Simulation summary

* orthorhombic bismuth niobate(1 1 0) surface (space group #36), film thickness 7.6 Å: HLE17 calculated minimum direct band gap 2.949 eV; vs experimental value: bulk BiNbO4 (P-1): band gap = 3.36 eV (powder, diffuse reflectance)
* Hf3ZrS2Se6, two-dimensional (2D) nanosheet: r2SCAN+rVV10 electron affinity 5.08 eV
* NbVP (space group P31m), neutral Nb vacancy, 27-atom cell, from the pure elements: r²SCAN E_form 2.85 eV
* orthorhombic MgRh3In2 (space group #65): PET-OMAD-S (machine-learned potential) bulk modulus B 148 GPa
* tetragonal Ba2CuSi2O7 (space group #113), point defect N_{O} (site 1 of 3), sublattice concentration 1/28: r²SCAN M_tot per cell 5 μ_B, largest atomic spin magnetic moment 0.706 μ_B
* rhombohedral In2AuCoSb2 (space group #166): TM (remark: doubtful: it includes the strain energy of another functional's geometry) heat of formation -0.05 eV/atom
* tetragonal LaIr2GeSi (space group #107): r2SCAN+SOC DOS within ~0.4 eV of E_F 0.358 states/eV per atom
* cubic Fr2AgBiCl6 (space group #225), neutral point defect V_{Cl}, 30 atoms per supercell, pure elements as reference: PBEsol E_form 2.90 eV